Simulation summary

[DFT-r2SCAN] AgF₆Li₃ (R3): volume per atom = 10.3 Å³/atom
[DFT-PBEsol] Br₃CsPb (P4/mbm), under uniaxial strain of -1% in the [001] direction: volume per atom = 39.1 Å³/atom [measured: unstrained Br3CsPb (Pnma): volume = 39.66 Å³/atom (293 K, diffraction)]
[DFT-r2SCAN] LiNi₈ (I4/mmm): C13 = 137.9 GPa, C33 = 249.1 GPa, C44 = 129.2 GPa, highest spin moment of any atom = 0.742 Bohr magnetons, polycrystalline Poisson's ratio ν (Hill average) = 0.280, polycrystalline longitudinal sound velocity = 5.944 km/s
[BEEF-vdW] S₂Ta (R-3m), under uniaxial strain of -1% in the [11-20] direction: volume per atom = 21.2 Å³/atom [measured: unstrained S2Ta (Fmm2): volume = 35.06 Å³/atom (diffraction)]
[MACE-MPA-0 (machine-learned potential)] CoCuSb₃ (P6₃mc): G_H = 22.90 GPa, VRH-averaged elastic modulus E = 63.12 GPa, C11 = 116.7 GPa, C12 = 70.60 GPa, C13 = 72.76 GPa, C33 = 110.6 GPa
[AM05] Ca₂O₆ScTa (P4/mmm): calculated lowest direct bandgap = 1.961 eV
[DFT-PBEsol] Cs2RbKCd4P4 (C2/m), +2% biaxial strain in the (010) plane: volume per atom = 30.9 Å³/atom
[r2SCAN+rVV10] MgO₃Sn (P4mm): electron band mass = 0.25 m0